Computed values

According to r2SCAN meta-GGA, orthorhombic Hg<sub>8</sub>SeTe<sub>7</sub> (space group Pmm2, No. 25) ((001)-plane biaxial strain: +1.2%) has a strain energy of 0.934 meV per atom and an avg. in-plane stress (+ = tension) of 0.386 GPa.
At the GGA-PBEsol level, tetragonal HfCr<sub>3</sub>N<sub>2</sub> (space group P4mm, No. 99) (remark: doubtful) shows a polycrystalline transverse sound velocity of 4.015 km s⁻¹ and an elastic Debye temperature θ<sub>D</sub> of 599.9 K.
According to DFT-LDA, Rh3MnAs4 (space group Pm) (remark: doubtful: it includes the strain energy of another functional's geometry) has an enthalpy of formation of -0.4 eV atom⁻¹.
At the MACE-MPA-0 (machine-learned potential) level, cubic WC (tungsten monocarbide) (space group P2<sub>1</sub>3, No. 198) shows a cell volume per atom of 10 Å3/atom. Experimentally, WC (P-6m2) has a volume of 10.38 Å³/atom (diffraction).
According to r2SCAN meta-GGA, Nb (space group R-3m) has a theoretical density of 8.330 g/cm^3, an average nearest-neighbor distance of 2.855 Å, a cell length a of 2.855 Å, a lattice constant c of 23.62 Å and an average distance from the Nb site to its 12 nearest neighbors of 2.977 Å. Experiment gives Nb (Im-3m) a density of 8.5 g/cm³ (298 K).
At the LAK level, Ni2CuSn (space group Fm-3m) (+1.5% uniaxial strain along [001]) shows a DOS within ~0.2 eV of E<sub>F</sub> of 0.562 states/eV per atom, a Fermi-surface average of v<sub>F</sub> of 6.063 10⁵ m/s, a strain energy of 0.139 meV per atom and a σ<sub>uniaxial</sub> (tensile > 0) of 0.008 GPa.
At the PET-OMAD-S (machine-learned potential) level, tetragonal Na<sub>2</sub>InBS<sub>4</sub> (space group I-4, No. 82) shows a lowest zone-centre optic mode frequency (negative when imaginary) of 79.95 1/cm.
According to MS0, rhombohedral Ga<sub>7</sub>AlAs<sub>2</sub>Sb<sub>6</sub> (space group R3m, No. 160) (remark: doubtful: it includes the strain energy of another functional's geometry) has an enthalpy of formation of -0.2 eV atom⁻¹.
At the r2SCAN meta-GGA level, monoclinic Ag<sub>5</sub>Te<sub>2</sub>Se (space group C2/c, No. 15) ((001)-plane biaxial strain: +2.4%) shows a strain energy of 4.628 meV per atom and an avg. in-plane stress (+ = tension) of 1.069 GPa.
According to WC, cubic FeTi<sub>2</sub>S<sub>4</sub> (space group Fd-3m, No. 227) (4 GPa) has a magnetic moment of 0.0 μ_B/atom.
According to r2SCAN meta-GGA, tetragonal HfTiNbGe (space group P4mm, No. 99) has an elastic Debye temperature θ<sub>D</sub> of 294.1 K.
At the PBE0 level, Cu2CdSiSe4 (space group I-42m) (on the lattice of Cu2CdGeSe4) shows a calculated minimum direct energy gap of 2.056 eV and a median optical excitation energy of 6.290 eV.
According to EV93, monoclinic Zn<sub>2</sub>Si<sub>2</sub>SbPAs<sub>2</sub> (space group C2, No. 5) has an orientationally averaged effective hole mass (harmonic average) of 0.198 mₑ.
At the r2SCAN meta-GGA level, monoclinic Fe<sub>2</sub>Al<sub>3</sub>Ga (space group C2, No. 5) shows an orientationally averaged effective hole mass (harmonic average) of 0.275 mₑ, a Hill shear modulus of 95.95 GPa, a Hill-averaged Young's modulus of 240.5 GPa, a Voigt-Reuss-Hill Poisson ratio ν<sub>VRH</sub> of 0.253 and an aggregate compressional wave velocity V<sub>P</sub> of 7.077 km s⁻¹.
At the GGA-PBEsol level, La2Zr2O7 (space group Fd-3m) (-1.2% biaxial strain in the (111) plane) shows an effective mass of electrons of 0.98 mₑ.
At the vdW-DF-cx level, tetragonal ZnIn<sub>2</sub>CdF<sub>6</sub> (space group P4/mmm, No. 123) (3 GPa) shows a cell volume per atom of 15 Å3/atom.
According to DFT-LDA, cubic K<sub>2</sub>SnI<sub>6</sub> (remark: doubtful: it includes the strain energy of another functional's geometry) has an enthalpy of formation of -1.1 eV atom⁻¹.
According to GGA-PBEsol, tetragonal Au<sub>2</sub>PdIn (space group I4/mmm, No. 139) has a lowest zone-centre optic mode frequency (negative when imaginary) of 59.46 1/cm.
According to HSE06 hybrid DFT, ZnPbHg4S2Se4 (space group Cm) has a calculated minimum direct energy gap of 1.448 eV.
According to GGA-PBEsol, cubic CrGa (space group Pm-3m, No. 221) has a theoretical density of 7.408 g/cm^3, an average nearest-neighbor distance of 2.607 Å, a cell length a of 3.010 Å and an average distance from the Ga site to its 8 nearest neighbors of 2.607 Å.
At the r2SCAN meta-GGA level, tetragonal K<sub>2</sub>CuAuC<sub>4</sub> (space group P4/mmm, No. 123) (at the lattice parameters of Rb<sub>2</sub>CuAuC<sub>4</sub>) shows an average nearest-neighbor distance of 1.905 Å and an average distance from the K site to its 8 nearest neighbors of 3.242 Å.
At the GGA-PBEsol level, rhombohedral Cu<sub>3</sub>NO<sub>3</sub>Se (space group R3c, No. 161) (remark: doubtful) shows a total (electronic + ionic) dielectric constant of 12.
At the MS-PBEl level, Ti<sub>2</sub>InN MAX phase ((0001) plane strained biaxially by +3%, remaining dimensions unchanged) shows a DOS within ~0.2 eV of E<sub>F</sub> of 0.643 states/eV per atom, a strain energy of 23.70 meV per atom and an avg. in-plane stress (+ = tension) of 7.840 GPa.
At the HSEsol level, rhombohedral Na<sub>2</sub>ScInCl<sub>6</sub> (space group R3, No. 146) (+1.5% strain applied along the [1-100] axis) shows a calculated minimum direct energy gap of 3.667 eV.